DFT results

trigonal B3N2As in P3m1, No. 156, neutral native N interstitial, 48 atoms/cell | DFT-r2SCAN | density of states within about 0.4 eV of the Fermi energy 0.050 states/eV per atom
Cs2CaCd2O4 in C2/m, N substituting for O (6-fold site), 1 in 12 | DFT-HSE06 | calculated maximum gap around the Fermi energy 2.110 eV | calculated HOMO-LUMO gap 2.110 eV | net μ_spin per cell 1 μB | max. atomic spin moment m_s 0.768 μB
CaAl2Te4 in I422, (100) surface, 12.0 Å film | sX-LDA | E_vac − E_VBM 6.12 eV
tetragonal AlIr2HfSr in I-4m2, No. 119, neutral Sr vacancy, 25-atom supercell, elemental reference states | DFT-HSE06 (remark: doubtful: it includes the strain energy of another functional's geometry) | E_f 3.26 eV
rhombohedral SnLiBr3 in R3c, No. 161, (11-20)-oriented surface, slab thickness = 7.2 Å | DFT-PBEsol | calculated E_g (direct) 3.012 eV
tetragonal Fe2B in I4/mcm, Sb substituting for Fe, 1 in 16 | r2SCAN+rVV10 | ΔE_sub 3.46 eV
tetragonal Zr2N2O in I4/mmm, No. 139, (101)-oriented surface, slab thickness = 11.3 Å | r2SCAN+D3(BJ)-ATM+SOC | calculated E_g (direct) 2.779 eV
tetragonal ZnCN2 in I-42d, No. 122, (110)-oriented surface, slab thickness = 12.4 Å | HISS | calculated energy band gap 5.15 eV; vs measured: bulk ZnCN2 (I-42d): band gap 4.32 eV (indirect gap)